Computed values

compound & symmetry & case & method & remark & result & experimental value \\
\hline
Hf$_3$TaNi$_4$ & P4/mmm, #123 & - & MACE-MPA-0 (machine-learned potential) & - & G$_H$ 37.09 GPa; Hill Young's modulus E$_H$ 102.3 GPa; C11 188.2 GPa; C12 126.4 GPa; C13 119.0 GPa; C33 164.0 GPa & - \\
La$_2$CdPtO$_6$ & R-3, #148 & - & DFT-PBEsol & - & volume 13.5 Å³ per atom & - \\
Ru$_2$CoCu$_5$ & P3m1, #156 & - & r²SCAN+rVV10 & - & DOS near E$_F$ (about ±0.2 eV) 0.622 states/eV per atom; spin polarization near the Fermi level 8.06 %; largest atomic spin magnetic moment 1.897 Bohr magnetons & - \\
LiMnAs & P4/nmm & - & DFT-PBEsol & not the ground state & E$_{form}$ -0.30 eV atom⁻¹ & - \\
Zn$_3$HgSe$_4$ & Fmm2, #42 & Aem2 ordering & PBEsol+D3(BJ) & doubtful: it includes the strain energy of another functional's geometry & E − E(Pmm2 ordering) -2.190 meV atom⁻¹ & - \\
MgHgGe$_2$As$_4$ & I-4, #82 & - & DFT-r2SCAN & - & bulk elastic modulus 61 GPa & - \\
Rb4HfO4 & I-42m & - & SevenNet-0+D3(BJ) (machine-learned potential) & - & lowest zone-centre optic mode frequency (negative when imaginary) 24.08 cm-1 & - \\
Sc$_2$InTe & R3m, #160 & - & DFT-r2SCAN & - & crystal density 5.388 g/cm3; mean nearest-neighbor separation 2.942 Å; lattice constant a 3.852 Å; c lattice constant 23.92 Å; average distance from the Te site to its 6 nearest neighbors 2.911 Å & - \\
CuSbS$_2$ & Pnma, #62 & under 3 GPa & GW (G0W0 from PBEsol) & - & calculated band gap 1.30 eV & CuSbS2 (Pnma) at ambient pressure: band gap 1.5 eV (approximate) \\
RbTaP$_2$O$_8$ & C2/m, #12 & +1.5% uniaxial deformation along [001], cell otherwise fixed & DD-RSH-CAM & - & calculated band gap 7.35 eV & - \\
CS14 & R-3m & at 4.5 GPa & rVV10 & - & volume 21.1 Å³ per atom & CS14 (R-3m) at ambient pressure: volume 25.30 Å³/atom (diffraction) \\
EuCo$_4$P$_3$ & P4/mmm, #123 & biaxially strained by -2% in the (001) plane & DFT-PBEsol & - & volume 13.0 Å³ per atom & - \\
HgAl$_2$Po$_4$ & I-4, #82 & - & DFT-r2SCAN & - & m$_e$* 0.06 m0 & - \\
SrNiSeO$_6$ & P312, #149 & cell parameters taken from SrNiTeO$_6$ & DFT-r2SCAN & - & C33 115.5 GPa; C44 38.75 GPa; Poisson's ratio (Voigt–Reuss–Hill average) 0.238; polycrystalline longitudinal elastic wave velocity v$_l$ 5.868 km s⁻¹; polycrystalline transverse sound velocity 3.440 km s⁻¹; elastic Debye temperature θ$_D$ 480.2 K & - \\
Al$_3$IrO & R-3c, #167 & - & DFT-r2SCAN & - & E$_{form}$ -1.01 eV atom⁻¹ & - \\
LiAl2B6 & P6/mmm & - & DFT-r2SCAN & - & E$_{form}$ -0.16 eV atom⁻¹ & - \\
PbMnZnF$_6$ & P312, #149 & cell parameters taken from BaMnZnF$_6$ & HSE06+BSE & - & binding energy of the first direct exciton 1.443 eV; n(589 nm) with excitonic effects 1.646 & - \\
CdHg$_2$Zn$_2$S$_5$ & R3m, #160 & - & DFT-HSE06 & - & lattice constant a 4.029 Å; c lattice constant 49.94 Å; crystal density 5.710 g/cm3; mean nearest-neighbor separation 2.443 Å; smallest first-neighbour distance of mercury 2.527 Å; distance from mercury to the furthest atom in its first coordination sphere 2.538 Å & - \\
MgPb3Sn2Se6 & P3m1 & +2% uniaxial strain along [11-20] & SevenNet-l3i5 (machine-learned potential) & - & volume 28.0 Å³ per atom & - \\
SnSe$_2$ & P-3m1, #164 & cell parameters taken from SnS$_2$ & DFT (LDA) & - & calculated band gap 0.18 eV & unstrained SnSe2 (P-3m1): band gap 1.2 eV (300 K, optical absorption) \\
WSnS4 & P-6m2 & - & PBEsol0 & - & calculated band gap 1.00 eV & - \\
Sn$_3$Te$_4$ & C2/m, #12 & - & DFT-PBEsol & - & elastic Debye temperature θ$_D$ 100.6 K & - \\
Y$_3$Ga$_5$O$_{12}$ garnet & - & - & DFT-r2SCAN & without LO-TO splitting & maximum zone-center phonon frequency (no LO-TO splitting) 750 cm-1 & - \\
Bi$_2$TeO$_6$ & Cmce, #64 & - & DFT-PBEsol & - & lattice constant a 5.388 Å; unit-cell parameter b 16.57 Å; c lattice constant 5.406 Å; crystal density 8.830 g/cm3; mean nearest-neighbor separation 2.073 Å & - \\
CdAl$_4$As$_2$P$_2$S & Pm, #6 & biaxially strained by +1.5% in the (001) plane & DFT-PBEsol & - & calculated band gap 1.36 eV & - \\
Hf4ZrS8Te2 & P3m1 & - & rVV10 & - & C33 42.56 GPa; C44 9.66 GPa; Poisson's ratio (Voigt–Reuss–Hill average) 0.246 & - \\
ZrPb & I4$_1$/amd, #141 & - & PBEsol+SOC & - & DOS near E$_F$ (about ±0.2 eV) 0.680 states/eV per atom & - \\
Pd$_4$In & Imma, #74 & - & DFT (LDA) & - & DOS near E$_F$ (about ±0.2 eV) 0.773 states/eV per atom & - \\
AlCrRh4Ga2 & P4/mmm & at 6 GPa & MACE-MPA-0 (machine-learned potential) & - & volume 13.5 Å³ per atom & - \\
Mg$_2$AgF$_5$ & Cmcm, #63 & biaxially strained by +1% in the (001) plane & DFT-PBEsol & - & calculated lowest direct bandgap 2.088 eV & - \\
Sr$_2$CaNBi & P4/mmm, #123 & - & DFT-r2SCAN & - & volume 26.9 Å³ per atom & - \\
W$_2$GaC & R-3m, #166 & cell parameters taken from Nb$_2$GaC & DFT-r2SCAN & - & DOS near E$_F$ (about ±0.2 eV) 0.894 states/eV per atom; average v$_F$ 4.013 10⁵ m/s; C11 184.4 GPa; C12 103.4 GPa; C13 107.5 GPa; C33 216.5 GPa & - \\